Simulation summary

Formula & Space group & System & Theory & Remark & Computed VBM–CBM gap [eV] & experiment \\
\hline
Ba2AgAuO4 & C2/m & - & AM05 & - & 1.03 & - \\
Ba3Lu2S6 & I4/mmm & - & r2SCAN meta-GGA & - & 1.84 & - \\
kesterite Cu2ZnGeTe4 & - & ε_[100] = +1%, uniaxial & r2SCAN meta-GGA & doubtful: the gap is so narrow that the bands may be crossed or inverted & 0.02 & - \\
Ca2Zn3S4Te & R3m & - & DFT (PBEsol) & - & 0.28 & - \\
Sr2SbAsH2 & Pm & - & HSE06 hybrid DFT & - & 0.85 & - \\
Y2AuCu & P4/mmm & - & HSE06 hybrid DFT & - & 0.00 & - \\
KGaGeS4 & I-4 & - & HSE06 hybrid DFT & - & 3.97 & - \\
scandium aluminate & P21/m & - & r2SCAN meta-GGA & - & 5.41 & - \\
CaMgSi & Pnma & - & revPBE0 & - & 0.93 & band gap 0.26 eV (photoemission) \\
Na2SnGeTe4 & Fmm2 & - & TPSSh & - & 0.86 & - \\
CsK2Br3 & Immm & at 6 GPa & HSE06 hybrid DFT & - & 6.05 & - \\
Na2SnZrSe2S2 & P2/m & - & M06-SX & - & 0.43 & - \\